Calculated properties

| crystal | symmetry | case | method | remark | result | lab value |
|---|---|---|---|---|---|---|
| GaBP₂ | P3m1 | +0.8% equibiaxial strain in (0001) | PBE+D3(BJ) | - | cell volume per atom 16.0 Å3/atom | - |
| In2PSb | P3m1 | at 1 GPa | SevenNet-0 (machine-learned potential) | - | cell volume per atom 30.6 Å3/atom | - |
| Hf₄SSe₆Te | Pm | - | PET-MAD-S 1.6+D3(BJ) (machine-learned potential) | - | E_f -1.52 eV per atom | - |
| Co₂HfSi₂ | I4/mmm | - | LDA | - | wavenumber of the lowest-lying optical phonon at the Brillouin zone centre (negative if imaginary) 146.5 cm-1 | - |
| SnSi₃ | P4̄m2 | cell parameters taken from GeSi₃ | PBEsol | - | mean NN distance 2.336 Å; average of the 4 shortest interatomic distances from the Sn site 2.463 Å | - |
| InGa₆AlN₈ | Cm | - | LAK | - | calculated lowest direct bandgap 2.305 eV | - |
| NbTi3Si4 | Pmmm | - | PBE | - | density of states within about 0.2 eV of the Fermi energy 0.560 states/eV per atom | - |
| CuCrTiTe4 | Ima2 | - | MACE-MPA-0 (machine-learned potential) | doubtful | Hill shear modulus 17.34 GPa; VRH-averaged elastic modulus E 47.04 GPa; Hill-averaged Poisson ratio 0.357; polycrystalline longitudinal sound velocity 3.567 km/s; speed of sound (shear waves, polycrystal) 1.684 km/s; Debye temperature from elastic constants 190.1 K | - |
| NaMgBO3 | C2/c | - | PBEsol | - | lattice constant a 5.005 Å; b-axis lattice constant 8.817 Å; lattice constant c 5.510 Å; density 2.947 g cm⁻³; mean NN distance 1.685 Å; angle between the a and c axes of the conventional cell 100.4 ° | a = 5.013, b = 8.801, c = 5.528 Å (295 K, powder X-ray diffraction, on the paper's own axes) |
| cubic perovskite YAlO₃ | Pm3̄m | - | PBE | - | elastic stiffness constant C44 146.5 GPa; Hill-averaged Poisson ratio 0.222; polycrystalline longitudinal sound velocity 8.510 km/s; speed of sound (shear waves, polycrystal) 5.090 km/s; Debye temperature from elastic constants 772.2 K | YAlO3 (Pnma): longitudinal speed of sound = 8.127 km/s (isotropic value from measured K); YAlO3 (perovskite structure, Pnma): transverse speed of sound = 4.57 km/s (polycrystal) |
| Sr₂IrNiO₆ | I4/m | 8 GPa | MACE-MPA-0 (machine-learned potential) | - | cell volume per atom 12.0 Å3/atom | - |
| B₃PAs₂ | Imm2 | +2.4% equibiaxial strain in (100), other strain components zero | PBEsol+D3(BJ) | - | calculated band-gap energy 0.84 eV | - |
| Nb₂RuNiSi₂ | R3̄m | - | TPSS | - | calculated band-gap energy 0.00 eV | - |
| MgGeO3 | P4mm | - | PBE+D3(BJ) | - | average electron effective mass 0.24 m0 | - |
| GeSiN₂O | Cm | - | PET-MAD-S 1.6+D3(BJ) (machine-learned potential) | - | cell volume per atom 12.6 Å3/atom | - |
| Ni₃Cu₃InBi | Pm | +1% equibiaxial strain in (001) | SevenNet-l3i5 (machine-learned potential) | doubtful: it relaxed to a cell whose proportions differ from the given one's by over 8% | E_strain 1.217 meV/atom; mean in-plane stress (negative in compression) 1.304 GPa | - |